DFT results

| formula | symmetry | system | measured | method | remark | result |
|---|---|---|---|---|---|---|
| Ta3C2Sb2(0001) slab | #166 | - | - | DFT-r2SCAN | - | specific surface energy 0.0 J/m2 |
| Sr2Ru3O8 | #12 | - | - | r2SCAN+rVV10 | - | net magnetization 0.0 Bohr magnetons per atom |
| Zn4Ti3Ge3O16 | P-1 | - | - | DFT-r2SCAN | - | shear modulus 62 GPa; Young modulus 163 GPa |
| ScAg3Hg4 | #229 | - | - | DFT-r2SCAN | - | formation enthalpy 0.0 eV atom⁻¹ |
| ScNbNi6 | #187 | - | - | DFT-r2SCAN | - | shear modulus 85.3 GPa; Young modulus 224 GPa |
| GeRuIrTe3(0 0 1) slab | #29 | slab: large | - | RPBE | - | ΔE_OH* (RPBE) 0.44 eV; ΔE_OOH* (RPBE) 3.70 eV; OH adsorption energy minus OOH adsorption energy using the RPBE functional -3.25 eV |
| La5Nb2O12 | #12 | - | - | DFT-r2SCAN | - | formation enthalpy -3.5 eV atom⁻¹ |
| CdO | Fm-3m | - | - | DFT-r2SCAN | - | shear modulus 53 GPa; Young modulus 143 GPa |
| Ge2TeSe3 | #35 | - | - | r2SCAN+rVV10 | - | formation enthalpy -0.2 eV atom⁻¹ |
| Al2Te2Se | #9 | zinc substitutional on aluminum | - | the study of a defect (r2SCAN+rVV10, against HSE06's band edges, with one trapped carrier's self-interaction removed) | - | ΔHf of the defect at EF = E_VBM + Eg/2 in its most favorable growth limit 0.08 eV |
| CuBe2GaSe4 | I-42m | (102) surface | - | DFT-r2SCAN | - | ionisation energy 5.2 eV |
| Mg2RhCuSb2 | I-42d | (110) surface | - | DFT-r2SCAN | on (110), nearest to Rh | r²SCAN barrier height Eb for dissociative chemisorption of gaseous H2 0.03 eV |
| Mg3GaN | Pm-3m | interstitial H | - | DFT-r2SCAN | - | binding energy (BE) of one additional H atom -0.11 eV; volume change on inserting one H atom 0.8 Å^3; net cell magnetic moment change ΔM for one added H atom 0.00 μ_B |
| Cu4Al5Si4O18 | #6 | - | - | r2SCAN+U+rVV10 | - | mean atomic volume 11 Å³/atom |
| CuAlZrSiN4 | #7 | - | - | DFT-HSE06 | - | calculated energy gap 3.1 eV |
| CaPd3O4 | #223 | - | volume = 11.86 Å³/atom (diffraction) | DFT-r2SCAN | - | mean atomic volume 12 Å³/atom |